| compound | space group | system | expt. | functional | remark | result |
|---|---|---|---|---|---|---|
| InGaSbAs | Pmc21 | - | - | DFT (r2SCAN) | - | heat of formation -0.27 eV/atom |
| tetragonal indium gallium aluminum arsenide (InGa$_2$Al$_2$As$_5$) | I-4m2, No. 119 | - | - | DFT (r2SCAN) | - | orientationally averaged effective hole mass (harmonic average) 0.178 m_0; Voigt–Reuss–Hill shear modulus 41.11 GPa; VRH-averaged elastic modulus E 103.3 GPa; elastic stiffness coefficient c$_{11}$ 134.4 GPa; elastic stiffness coefficient c$_{12}$ 25.77 GPa |
| tetragonal potassium strontium tin telluride (K$_2$SrSnTe$_4$) | I-42m, No. 121 | -0.75% [100] uniaxial strain | - | hybrid DFT (HSE06) | - | calculated minimum direct band gap 1.716 eV |
| SrBaSe₂O₆ | R3̄, rhombohedral | - | - | hybrid DFT (HSE06) | - | calculated band gap 5.72 eV |
| CsISO2 | Cm | - | - | DFT (PBEsol) | - | ⟨ε$_∞$⟩ 3.857; isotropically averaged refractive index n(λ → ∞) 1.964 |
| rock salt caesium fluoride | Fm-3m, No. 225 | -0.8% [001] uniaxial strain | - | DFT (PBEsol) | - | lowest zone-center optical phonon frequency (negative if imaginary) 115.4 1/cm |
| orthorhombic La$_3$P$_2$Se | Immm, No. 71 | keeping the La$_3$P$_2$S lattice | - | DFT (PBEsol) | - | near-Fermi-level density of states (DOS, window half-width ≈ 0.2 eV) 0.293 states/eV per atom |
| hexagonal Hf-Au-Al compound HfAuAl | P6$_3$/mmc, No. 194 | - | - | DFT (r2SCAN) | - | calculated band gap 0.00 eV |
| tetragonal Ga$_2$AlP$_2$As | I-4m2, No. 119 | at a pressure of 1 GPa | - | DFT (r2SCAN) | - | atomic volume 20.9 A^3/atom |
| monoclinic Li$_4$HCl$_2$Br | P2/m, No. 10 | - | - | DFT (r2SCAN) | without LO-TO splitting | highest optical phonon frequency at Γ 798 1/cm |
| orthorhombic Ga$_2$Al$_2$N$_3$P | Cmm2, No. 35 | +0.5% equibiaxial strain in (001) | - | PBEsol on HSE06 bands + spin-orbit coupling | - | directionally averaged electron mobility at 300 K 862.4 cm²/(V s); average electron mobility in the strained plane at 300 K 890.2 cm²/(V s); electron mobility perpendicular to the strained plane at 300 K 806.7 cm²/(V s); hole mobility μ$_h$ at 300 K (averaged over directions) 105.0 cm²/(V s); mean μ$_p$ within the strained plane at T = 300 K 114.9 cm²/(V s); hole mobility perpendicular to the strained plane at 300 K 85.33 cm²/(V s) |
| ZrPt3Si2 | P6/mmm | - | - | DFT (PBEsol) | without LO-TO splitting | highest optical phonon frequency at Γ 426 1/cm |
| Cu3AsSe4 | P-43m | at 0.5 GPa | - | hybrid DFT (HSE06) | - | atomic volume 21.4 A^3/atom |
| tetragonal barium yttrium oxide (Ba$_2$YO$_4$) | I4/mmm, No. 139 | - | - | DFT (PBEsol) | doubtful: two programs disagree under PBEsol | near-Fermi-level density of states (DOS, window half-width ≈ 0.2 eV) 1.206 states/eV per atom |
| tetragonal thallium copper sulfide (TlCuS) | P4/nmm, No. 129 | - | - | rVV10 | - | atomic volume 21.6 A^3/atom |
| rhombohedral Pb$_3$Ge$_2$S$_2$Se$_3$ | R3m, No. 160 | - | - | DFT (r2SCAN) | - | heat of formation -0.45 eV/atom |
| InGaSb2 | R3m | - | - | r2SCAN+D3(BJ)-ATM | - | atomic volume 31.6 A^3/atom |
| rhombohedral zinc indium gallium sulfide (Zn$_3$InGaS$_6$) | R3m, No. 160 | - | - | optB88-vdW | doubtful: it includes the strain energy of another functional's geometry | heat of formation -0.80 eV/atom |
| tetragonal Zr-In-Ga compound ZrIn$_2$Ga | I4/mmm, No. 139 | at a pressure of 1 GPa | - | PBEsol+SOC | - | near-Fermi-level density of states (DOS, window half-width ≈ 0.2 eV) 0.301 states/eV per atom; mean Fermi speed 7.212 10⁵ m/s |
| cubic iridium rhodium copper silicide (IrRhCuSi) | F-43m, No. 216 | - | - | PET-MAD-S 1.6 (machine-learned potential) | - | atomic volume 12.6 A^3/atom |
| tetragonal Zn-Sc-Zr compound ZnSc$_4$Zr | P4/mmm, No. 123 | - | - | DFT (r2SCAN) | - | ρ(300 K) 86.6 μΩ·cm |
| monoclinic SbScSe$_2$Te | Cm, No. 8 | - | - | r2SCAN+D3(BJ) | - | average Sc-site bond length (5 nearest neighbors) 2.755 angstrom |
| YInNa₂I₆ | R3, rhombohedral | at the lattice parameters of Na₂InBiI₆ | - | PET-OMAD-S (machine-learned potential) | - | lowest zone-center optical phonon frequency (negative if imaginary) 29.19 1/cm |
| cubic Ru-Ni-Cu-Ga compound RuNiCuGa | F-43m, No. 216 | - | - | hybrid DFT (HSE06) | - | calculated band gap 0.00 eV |
| tetragonal Cs$_2$SiCl$_5$Br | I4mm, No. 107 | keeping the Cs$_2$GeCl$_5$Br lattice | - | DFT (r2SCAN) | - | average nearest-neighbour interatomic distance 2.578 angstrom; average Si-site bond length (6 nearest neighbors) 2.266 angstrom |
| hexagonal Ta-Ru-Al compound TaRuAl | P-62m, No. 189 | - | - | DFT-LDA | doubtful: it includes the strain energy of another functional's geometry | heat of formation -0.41 eV/atom |
| monoclinic zinc platinum silicide (ZnPt$_2$Si$_2$) | C2/m, No. 12 | - | - | r2SCAN+SOC | - | atomic volume 16.0 A^3/atom |
| CdAu2Ag6Zn3 | C2/m | - | - | DFT (r2SCAN) | - | average nearest-neighbor distance around Au (CN = 12) 2.866 angstrom; average nearest-neighbor distance around Cd (CN = 12) 2.888 angstrom |
| trigonal BiSb$_3$Te$_4$I$_4$ | P3m1, No. 156 | - | - | DFT-LDA | - | atomic volume 34.9 A^3/atom |
| tetragonal LaPbO$_2$Br | I4mm, No. 107 | +2% equibiaxial strain in (001), other strain components zero | - | DFT (PBEsol) | - | ε(0) 22.5 |
| tetragonal Y-Sc-Zn-Ag compound YScZnAg | P4mm, No. 99 | - | - | DFT (r2SCAN) | - | crystallographic density D$_x$ 6.033 g cm⁻³; average nearest-neighbour interatomic distance 2.951 angstrom; lattice parameter a 3.476 angstrom; lattice constant c 6.995 angstrom; average Zn-site bond length (13 nearest neighbors) 3.151 angstrom |
| InS | Pnnm | +0.5% biaxial strain in the (100) plane | unstrained InS (Pnnm): band gap 1.9 eV (single crystal, 300 K, optical measurements) | WC | - | calculated band gap 1.26 eV |